Calculated properties

## Ti3Nb3Au2 (space group R32)
HISS results
density of states within about 0.2 eV of the Fermi energy: 0.472 states/eV per atom

## Mg2Cd3Te5 (space group R3m, #160)
HSE06 results
calculated energy band gap: 1.98 eV
experiment: Cd0.6Mg0.4Te (alloy, F-43m): band gap = 2.35 eV (film, 5 K)

## BaSrZr2O6 (space group Imm2, #44)
MACE-MPA-0 (machine-learned potential) results
remark: without LO-TO splitting
top zone-centre optical mode: 741 cm-1

## LaYMo2N6 (space group Pm, #6)
PBEsol results
remark: without LO-TO splitting
top zone-centre optical mode: 930 cm-1

## VPd (space group P4/nmm), on the lattice of TaPd
LDA results
remark: doubtful
Fermi-surface average of vF: 2.304 10⁵ m/s

## VCrO2 (space group R-3m, #166), lattice fixed to that of VMoO2
r²SCAN results
remark: doubtful
lowest zone-center optical phonon frequency (negative if imaginary): 150.5 cm-1

## ZnSiAs2 (space group R3m, #160), pressure: 3 GPa
r²SCAN results
remark: without LO-TO splitting
top zone-centre optical mode: 456 cm-1

## Mg2CdHgSe4 (space group I-42m, #121)
LAK results
effective mass of electrons: 0.17 mₑ

## Ti2Zr4B3C (space group C2, #5)
LDA results
density of states within about 0.2 eV of the Fermi energy: 0.630 states/eV per atom

## BeZn4Se3Te2 (space group Imm2), -1% uniaxial strain along [010]
PBEsol results
remark: without LO-TO splitting
top zone-centre optical mode: 486 cm-1

## Zr4AlSn (space group I422)
PBEsol results
density of states within about 0.2 eV of the Fermi energy: 0.760 states/eV per atom
GH: 63.57 GPa
VRH Young's modulus: 159.9 GPa
elastic tensor component C11: 159.2 GPa
elastic tensor component C12: 83.23 GPa
elastic tensor component C13: 74.75 GPa

## Co9CuPd2 (space group Immm)
PBEsol results
mixing energy relative to Co3Pd and Co3Cu in the I4/mmm structure: 1.316 meV per atom
ν_VRH: 0.305
polycrystalline longitudinal elastic wave velocity vl: 5.994 km s⁻¹
speed of sound (shear waves, polycrystal): 3.175 km s⁻¹
Debye temperature ΘD from the average sound velocity: 471.1 K

## Cu4Sn (space group I4/m, #87), +1.6% equibiaxial strain in (001)
optB88-vdW results
density of states within about 0.2 eV of the Fermi energy: 0.275 states/eV per atom
average in-plane stress (tensile positive): 0.928 GPa

## CdAs2 (space group I4122, #98), pressure: 1.5 GPa
LDA results
calculated energy band gap: 0.20 eV
experiment: CdAs2 (I4122) at ambient pressure: band gap = 1.0 eV (298 K)

## MgHfPtZn (space group F-43m), +0.75% biaxial strain in the (001) plane
TM results
volume per atom: 16.6 Å^3/atom

## MgZnHg4Se4Te2 (space group Cm), at 2 GPa
PBEsol results
lowest zone-center optical phonon frequency (negative if imaginary): 18.34 cm-1

## SrZrNi2 (space group P4/mmm, #123)
PBEsol results
formation energy per atom: -0.17 eV/atom

## PdSnSb (space group F-43m, #216)
HSE06 results
density of states within about 0.2 eV of the Fermi energy: 0.485 states/eV per atom
Fermi-surface average of vF: 8.861 10⁵ m/s

## Sc6O (space group P-31m, #162), pressure: 2 GPa
r²SCAN results
lattice parameter along the a axis: 5.654 Å
unit-cell edge length c: 5.168 Å
D_calc: 3.316 g/cc
average nearest-neighbor distance ⟨dNN⟩: 2.227 Å
shortest Sc nearest-neighbour distance: 2.227 Å
first-shell Sc bond distance (max.): 2.227 Å

## Sc3VO4Cl4 (space group Fmm2, #42)
rVV10 results
lowest zone-center optical phonon frequency (negative if imaginary): 81.72 cm-1

## Cr4Ir3Rh (space group I4/mmm, #139)
RPA@r2SCAN results
remark: doubtful: the cell and its end members may not have kept one structure
mixing energy relative to CrRh and CrIr in the P4/mmm structure: -1.932 meV per atom

## ScIn2AlN4 (space group Amm2, #38)
r²SCAN results
volume per atom: 13.9 Å^3/atom

## B3NP2 (space group Imm2, #44)
MACE-MPA-0 (machine-learned potential) results
Debye temperature ΘD from the average sound velocity: 887.4 K

## Ag2HfP2 (space group P-3m1, #164)
LDA results
density of states within about 0.2 eV of the Fermi energy: 0.118 states/eV per atom
GH: 54.08 GPa
VRH Young's modulus: 142.5 GPa
elastic tensor component C11: 203.5 GPa
elastic tensor component C12: 101.7 GPa
elastic tensor component C13: 100.9 GPa